Computed values

r²SCAN run on (1 1 0) Mg₄CuO₅ surface [I4/mmm, No. 139], 4.2 Å thick layer finished: VBM depth below vacuum = 4.51 eV
HSE06 run on (1 1 0) Mg₂Nb₂O₇ surface [C2/m, No. 12], 15.5 Å thick layer finished: VBM depth below vacuum = 8.32 eV
HSE06 run on (0001) CeBr₃ surface [P6₃/m, No. 176], 12.9 Å thick layer finished: VBM depth below vacuum = 7.23 eV
vdW-DF2 run on (11-20) trigonal Li₂ZrF₆ surface, 7.5 Å thick layer finished: VBM depth below vacuum = 8.13 eV
LDA run on (0 1 0) Ga₅PAs₂Sb₂ surface [Cm, No. 8], 8.2 Å thick layer finished: VBM depth below vacuum = 5.07 eV
PBEsol run on (1 1 0) CdPo surface [F-43m, No. 216], 9.5 Å thick layer finished: VBM depth below vacuum = 4.86 eV
r²SCAN run on ZrSe2 [Pca21], (100) surface, 10.0 Å film finished: VBM depth below vacuum = 4.35 eV; vs measured: ZrSe2 (P-3m1): ionisation energy = 6.12 eV (single crystal, (001) face, photoemission)
HISS+SOC run on (1 0 0) ordered InAs₀.₂Sb₀.₈ surface [I-4, No. 82], 10.2 Å thick layer (remark: doubtful: the cells may differ in a second way, such as a distortion that only some of them made, so their differences needn't come from the stated change) finished: VBM depth below vacuum = 5.17 eV
LDA run on Ca2CdBi2 [Cmc21], (100) surface, 4.7 Å film finished: VBM depth below vacuum = 4.67 eV
LDA run on La2GaN3 [C2/c], (001) surface, 17.8 Å film finished: VBM depth below vacuum = 4.24 eV
HSE06 run on (1 1 0) CdO surface [Pm-3n, No. 223], 8.8 Å thick layer finished: VBM depth below vacuum = 6.30 eV
WC run on ordered Hf₀.₇₅Ti₀.₂₅Se₂, 2D sheet finished: VBM depth below vacuum = 5.55 eV